DFT results

Calculations on ordered PdGe0.25Si0.75 (R3, rhombohedral) with DFT (LDA) (remark: doubtful: it includes the strain energy of another functional's geometry) yield an enthalpy of formation of -0.42 eV/atom.

With GFN1-xTB (tight binding), we obtain for rocksalt titanium nitride a vL (polycrystal) of 8.187 km/s, a speed of sound (shear waves, polycrystal) of 4.300 km/s and a θD from elastic constants of 684.1 K. Measurements on it find a longitudinal speed of sound of 9.4 km/s (Brillouin scattering), a transverse speed of sound of 5.72 km/s (Brillouin scattering) and a Debye temperature of 636 K (rock-salt (B1)).

Calculations on NbTa3C2N2 (P3m1, trigonal) with DFT (LDA) yield an average DOS within approximately ±0.2 eV of the Fermi level of 0.604 states/eV per atom.

Calculations on CdTeMoO6 (P-421m, tetragonal) (+2.4% biaxial strain parallel to (001), zero out-of-plane strain) with PBE+D3(BJ) yield a mean nearest-neighbor separation of 1.882 Å, a shortest Te–X distance (X in the first shell) of 1.910 Å and a d_max from Te to its first coordination shell of 2.210 Å.

With PET-MAD-S 1.6 (machine-learned potential), we obtain for B4 zinc oxide (uniaxially strained by -1% along [11-20]) (remark: without LO-TO splitting) a highest-frequency Γ mode without LO–TO splitting of 546 cm-1. Measurements on unstrained ZnO (P63mc) find a highest zone-centre phonon of 551.7 cm⁻¹ (single crystal, 10 K, inelastic neutron scattering).

Calculations on AlGaLa2O6 (R-3, rhombohedral) with MACE-MPA-0 (machine-learned potential) (remark: without LO-TO splitting) yield a highest-frequency Γ mode without LO–TO splitting of 688 cm-1.

Calculations on Ag3Co (P-6m2, hexagonal) (+2% biaxial strain parallel to (0001), zero out-of-plane strain) with DFT-PBE yield a net spin moment of 0.46 μB per atom.

Calculations on β-chromium(III) phosphate with HSEsol (remark: not the ground state) yield a net spin moment of 0.50 μB per atom.